Crystal  Symmetry  Functional  Remark  Result  observed
CrThOsO6  #149  r2SCAN+U  -  maximum local magnetic moment 2.40 μB; saturation magnetic polarisation Js 0.00 T; energetic preference for ferromagnetism over the lowest-lying alternative ordering -42 meV per magnetic atom  -
GdAl2C  #166  DFT-r2SCAN  -  maximum local magnetic moment 7.10 μB; saturation magnetic polarisation Js 0.00 T; absolute value of the spin polarization at EF 0.0 %  -
CsMnH3  #166  r2SCAN+rVV10  -  maximum local magnetic moment 3.10 μB; saturation magnetic polarisation Js 0.53 T; absolute value of the spin polarization at EF 65 %; energetic preference for ferromagnetism over the lowest-lying alternative ordering 4 meV per magnetic atom  -
Ce2Ni2Sn  #71  DFT-r2SCAN  -  maximum local magnetic moment 0.94 μB; saturation magnetic polarisation Js 0.22 T; absolute value of the spin polarization at EF 76 %; energetic preference for ferromagnetism over the lowest-lying alternative ordering 11 meV per magnetic atom  -
C1b MnAuSb  -  DFT-r2SCAN  -  maximum local magnetic moment 4.35 μB; saturation magnetic polarisation Js 0.00 T; absolute value of the spin polarization at EF 0.0 %; energetic preference for ferromagnetism over the lowest-lying alternative ordering -40 meV per magnetic atom  ordered moment = 4.2 μB (for Mn)
Co2TaAl  #225  DFT-PBE  -  maximum local magnetic moment 1.03 μB; saturation magnetic polarisation Js 0.44 T; absolute value of the spin polarization at EF 99 %; energetic preference for ferromagnetism over the lowest-lying alternative ordering 59 meV per magnetic atom  ordered moment = 0.75 μB (for Co), saturation moment per atom = 0.375 μB
CuMoCl4  #148  r2SCAN+rVV10  the magnetic order is undecided  maximum local magnetic moment 1.89 μB; saturation magnetic polarisation Js 0.00 T; energetic preference for ferromagnetism over the lowest-lying alternative ordering -96.3 meV per magnetic atom  -
UNBr  #139  r2SCAN+rVV10  the magnetic order is undecided  maximum local magnetic moment 1.61 μB; saturation magnetic polarisation Js 0.33 T; absolute value of the spin polarization at EF 100 %; energetic preference for ferromagnetism over the lowest-lying alternative ordering 0.0 meV per magnetic atom  -
CeIrSi3  #107  DFT-r2SCAN  -  maximum local magnetic moment 0.84 μB; absolute value of the spin polarization at EF 20 %  -
LaHf4Zn8  #139  DFT-r2SCAN  the magnetic order is undecided  maximum local magnetic moment 0.24 μB; saturation magnetic polarisation Js 0.10 T; absolute value of the spin polarization at EF 15 %; energetic preference for ferromagnetism over the lowest-lying alternative ordering 5 meV per magnetic atom  -
Ni2O3  R-3  r2SCANh  -  maximum local magnetic moment 1.61 μB; saturation magnetic polarisation Js 0.00 T; energetic preference for ferromagnetism over the lowest-lying alternative ordering -6 meV per magnetic atom  -
LiMnTe2  #58  DFT-r2SCAN  -  maximum local magnetic moment 4.11 μB; saturation magnetic polarisation Js 0.48 T; absolute value of the spin polarization at EF 94 %; energetic preference for ferromagnetism over the lowest-lying alternative ordering 70.2 meV per magnetic atom  -
Cs2GdInSe4  #121  r2SCAN+rVV10  -  maximum local magnetic moment 7.00 μB; saturation magnetic polarisation Js 0.30 T; energetic preference for ferromagnetism over the lowest-lying alternative ordering 0.0 meV per magnetic atom  -
V4HO5  #5  r2SCAN+U  -  maximum local magnetic moment 1.73 μB; saturation magnetic polarisation Js 0.00 T; energetic preference for ferromagnetism over the lowest-lying alternative ordering -61.1 meV per magnetic atom  -
Be2MoI2Cl5  #28  r2SCAN+U  -  maximum local magnetic moment 2.16 μB; saturation magnetic polarisation Js 0.00 T; energetic preference for ferromagnetism over the lowest-lying alternative ordering -104 meV per magnetic atom  -
CoFe2CrO6  #146  DFT-HSE06  -  maximum local magnetic moment 3.95 μB; saturation magnetic polarisation Js 0.85 T; energetic preference for ferromagnetism over the lowest-lying alternative ordering -85 meV per magnetic atom  -
La2NiMnO6  P21/c  DFT-PBE  -  maximum local magnetic moment 2.55 μB; saturation magnetic polarisation Js 0.49 T; energetic preference for ferromagnetism over the lowest-lying alternative ordering 5 meV per magnetic atom  saturation moment per atom = 0.424 μB (polycrystal, magnetisation at 5 K and 5 T); La2NiMnO6 (double perovskite): ordered moment = 3 μB (ceramic, for Mn, neutron diffraction)
SrV2F6  #70  DFT-r2SCAN  -  maximum local magnetic moment 2.24 μB; saturation magnetic polarisation Js 0.00 T; energetic preference for ferromagnetism over the lowest-lying alternative ordering -59 meV per magnetic atom  -
FeTiI4  #164  r2SCAN+U+rVV10  -  maximum local magnetic moment 3.64 μB; saturation magnetic polarisation Js 0.00 T; energetic preference for ferromagnetism over the lowest-lying alternative ordering -10 meV per magnetic atom  -
MgAlCrO4 spinel  #74  r2SCAN+U  -  maximum local magnetic moment 2.42 μB; saturation magnetic polarisation Js 0.00 T; energetic preference for ferromagnetism over the lowest-lying alternative ordering -38 meV per magnetic atom  -
CoF3  #72  DFT-HSE06  -  maximum local magnetic moment 3.17 μB; saturation magnetic polarisation Js 0.00 T; energetic preference for ferromagnetism over the lowest-lying alternative ordering -170 meV per magnetic atom  CoF3 (R-3c): ordered moment = 4.4 μB (for Co, 4.2 K)
MgNiTc2O6  R3  r2SCAN+U  -  maximum local magnetic moment 1.64 μB; saturation magnetic polarisation Js 0.00 T; energetic preference for ferromagnetism over the lowest-lying alternative ordering -154.6 meV per magnetic atom  -
KNiSnO4  C2/m  DFT-r2SCAN  -  maximum local magnetic moment 1.61 μB; saturation magnetic polarisation Js 0.00 T; energetic preference for ferromagnetism over the lowest-lying alternative ordering -6 meV per magnetic atom  -
Rb2MoBr4  #123  r2SCAN+U  -  maximum local magnetic moment 2.90 μB; saturation magnetic polarisation Js 0.00 T; energetic preference for ferromagnetism over the lowest-lying alternative ordering -34 meV per magnetic atom  -